DFT results

Zn₃Cd₃C₂Te₂ (Cmm2) was studied in PET-OMAD-S (machine-learned potential), where its cell volume per atom equals 19.5 Å3/atom.

BiLuLi₂S₄ (C2/m) was studied in PBEsol, where its cell volume per atom equals 19.8 Å3/atom.

Within SevenNet-0 (machine-learned potential), BeLiAs (P4/nmm) is found to have a cell volume per atom of 14.5 Å3/atom. In the lab, it shows a volume of 14.57 Å³/atom (diffraction).

Within PBEsol, ilmenite TiNiO3 (R-3) is found to have a cell volume per atom of 9.8 Å3/atom. Experimentally, it has a volume of 10.08 Å³/atom (diffraction).

Within MACE-MPA-0 (machine-learned potential), ReMoO6 (P4/mmm) (-1% uniaxial strain along [100]) is found to have a cell volume per atom of 13.8 Å3/atom.

Within PBEsol, PbSi₇C₈ (R3m) (-1% (0001) biaxial strain) is found to have a cell volume per atom of 11.0 Å3/atom.

TaCuO₃ (R3̄c) was studied in PBE, where its cell volume per atom equals 11.3 Å3/atom.

Sn₄SSeTe₂ (P2/m) (-3% (001) biaxial strain) was studied in rev-vdW-DF2, where its cell volume per atom equals 29.3 Å3/atom.

Within SevenNet-l3i5 (machine-learned potential), TiGe₂TaO₆ (Fm3̄m) (under 16 GPa) is found to have a cell volume per atom of 11.6 Å3/atom.

Within PET-OMat-S (machine-learned potential), ZrIn8 (I4/mmm) is found to have a cell volume per atom of 25.6 Å3/atom.

Ca₆As₂Cl₃Br₃ (P4mm) was studied in PET-OMAD-S (machine-learned potential), where its cell volume per atom equals 27.5 Å3/atom.

Within PBEsol, HfVCN (R3m) (-1% (0001) biaxial strain) is found to have a cell volume per atom of 10.1 Å3/atom.

Within PBEsol, MoZrNb₂O₈ (Pmm2) (uniaxial strain ε = -3% along [010]) is found to have a cell volume per atom of 10.1 Å3/atom.

SnPb₄Se₅ (I4/mmm) (+3% (001) biaxial strain) was studied in PET-OMat-S (machine-learned potential), where its cell volume per atom equals 31.2 Å3/atom.

CuAg₃I₄ (R3̄m) was studied in LDA, where its cell volume per atom equals 25.2 Å3/atom.

SnBaO₂Se (P4/mmm) was studied in r2SCAN+D3(BJ), where its cell volume per atom equals 19.0 Å3/atom.

Within PBE, SnSiGe2 (R3m) (-1% biaxial strain in the (0001) plane) is found to have a cell volume per atom of 25.7 Å3/atom.

Within MACE-MPA-0 (machine-learned potential), Co₈RhRu (P3m1) (uniaxial strain ε = -1% along [112̄0]) is found to have a cell volume per atom of 11.7 Å3/atom.

Zn₇SSe₆ (Imm2) was studied in PBEsol, where its cell volume per atom equals 21.9 Å3/atom.

Cd4Zn2S3Se3 (P3m1) was studied in Stillinger-Weber (force field), where its cell volume per atom equals 24.5 Å3/atom.

Sn₂Ge₃SiN₈ (C2/m) was studied in PBE, where its cell volume per atom equals 11.2 Å3/atom.

wurtzite gallium arsenide (P6₃mc) (under 2 GPa) was studied in PBEsol, where its cell volume per atom equals 22.1 Å3/atom. In experiments on GaAs (F-43m) at ambient pressure, the volume is 22.59 Å³/atom (diffraction).

In₄Ag₃ (Amm2) was studied in PET-MAD-S 1.6 (machine-learned potential), where its cell volume per atom equals 21.6 Å3/atom.

Ta₂Fe₂Zn₂O₉ (C2) was studied in PBE+U, where its cell volume per atom equals 11.6 Å3/atom.

Within r2SCAN, Sr2HfZrO6 (Pmm2) is found to have a cell volume per atom of 14.1 Å3/atom.

Within PET-OMAD-S (machine-learned potential), ZnCdMgO₃ (P3m1) (uniaxial strain ε = +1.5% along [0001]) is found to have a cell volume per atom of 13.2 Å3/atom.

NbZr₂N₃ (Immm) (-1.2% (001) biaxial strain) was studied in PBE, where its cell volume per atom equals 11.5 Å3/atom.

Pb₄SeTe₃ (R3̄m) was studied in CHGNet 0.3.0 (machine-learned potential), where its cell volume per atom equals 34.1 Å3/atom.

NiFe (R3̄m) was studied in revTPSS, where its cell volume per atom equals 10.9 Å3/atom. Measurements on NiFe (P4/mmm) find a volume of 11.49 Å³/atom (diffraction).

TiGeO₄ (P4̄2₁m) (-0.75% (001) biaxial strain) was studied in PBE, where its cell volume per atom equals 10.1 Å3/atom.

Within LDA, wurtzite indium antimonide is found to have a cell volume per atom of 33.4 Å3/atom. Experiment gives InSb (F-43m) a volume of 33.85 Å³/atom (diffraction).

Within PET-OMat-S (machine-learned potential), cubic rhenium trioxide (Pm3̄m) (under 10 GPa) is found to have a cell volume per atom of 13.1 Å3/atom. Experimentally, ReO3 (Pm-3m) at ambient pressure has a volume of 13.02 Å³/atom (diffraction).